Nb6C5N [P-31m, no. 162] by PBE => volume 11.3 Å³/atom
Mg5CdO6 [C2/m, no. 12] by PBE => volume 10.3 Å³/atom
CaMn2Ge2 [I4/mmm, no. 139] by PBEsol => volume 16.8 Å³/atom; vs measured: volume = 18.92 Å³/atom (diffraction)
cadmium diphosphide (CdP2) [I4_122, no. 98] by PBEsol => volume 21.7 Å³/atom; vs measured: CdP2 (Pna21): volume = 23.07 Å³/atom (diffraction)
Rb2NiO2 [I4/mmm, no. 139] by PBE => volume 23.7 Å³/atom; vs measured: volume = 22.82 Å³/atom (diffraction)
CdZnNbVO7 [P1, no. 1] by PBE => volume 14.6 Å³/atom
zinc-blende gallium arsenide [F-43m, no. 216] by PBEsol => volume 23.0 Å³/atom; vs measured: volume = 22.59 Å³/atom (diffraction)
MgZnSSe [R3m, no. 160] by MACE-MPA-0 (machine-learned potential) => volume 23.6 Å³/atom
NbSi3C4 [P3m1] by PBEsol => volume 11.2 Å³/atom
KNa2Nb3S9 [P3m1] by PBE => volume 23.8 Å³/atom
In2GaAl3P6 [P31m, no. 157] by PBE => volume 22.6 Å³/atom
Hf2ZrWO8 [P-4m2, no. 115] by PBEsol => volume 10.6 Å³/atom
α-V2O5 [Pmmn] by PBE+D3(BJ) => volume 13.0 Å³/atom; vs measured: volume = 12.80 Å³/atom (292 K, diffraction)
Ta3Nb4VC5N3 [Cm, no. 8] by MACE-MPA-0 (machine-learned potential) => volume 11.2 Å³/atom
K2TaNbO6 [Fm-3m] by PBE => volume 13.1 Å³/atom
Tl6SiGeF14 [Cmmm, no. 65] by r2SCAN => volume 16.7 Å³/atom
chalcopyrite CdSnAs2 [I-42d] by PBEsol => volume 28.0 Å³/atom
Hf3CN2 [P-3m1, no. 164] by PET-OMat-S (machine-learned potential) => volume 12.0 Å³/atom
Si6Ge3CSn2 [Cm, no. 8] by r2SCAN => volume 21.0 Å³/atom
TiNbSi4 [Amm2, no. 38] by SevenNet-l3i5 (machine-learned potential) => volume 14.8 Å³/atom
MoSeTe [P21/m] by PBE+D3(BJ) => volume 22.4 Å³/atom
SnSiO4 [P2_1, no. 4] by MACE-MPA-0 (machine-learned potential) => volume 18.8 Å³/atom
Ni3GaN [Pm-3m, no. 221] by PET-OMat-S (machine-learned potential) => volume 10.8 Å³/atom
Na2Pb7 [P-3m1, no. 164] by PET-OMAD-S (machine-learned potential) (remark: doubtful: it relaxed to a cell whose proportions differ from the given one's by over 8%) => volume 33.4 Å³/atom
zinc-blende InSb [F-43m] by WC => volume 35.2 Å³/atom; vs measured: volume = 33.85 Å³/atom (diffraction)
GeZrO4 [Cmmm, no. 65] by MACE-MPA-0 (machine-learned potential) => volume 11.5 Å³/atom; vs measured: GeZrO4 (I41/a): volume = 10.41 Å³/atom (diffraction)
WPb2 [P6222] by EAM (force field) (remark: doubtful: it relaxed to a cell whose proportions differ from the given one's by over 8%) => volume 25.9 Å³/atom
Tl3AsSe2S [Cm] by PET-OMat-S (machine-learned potential) => volume 30.9 Å³/atom
Cr3Si-type Nb3Si by PET-OMat-S (machine-learned potential) => volume 16.8 Å³/atom; vs measured: Nb3Si (Pm-3m): volume = 18.79 Å³/atom (diffraction)
MgZn3O4 [Pm] by SevenNet-l3i5+D3(BJ) (machine-learned potential) => volume 12.1 Å³/atom
ZnGeO3 [C2/c] by PBEsol => volume 11.2 Å³/atom
LiCd [P4/mmm, no. 123] by rSCAN => volume 18.0 Å³/atom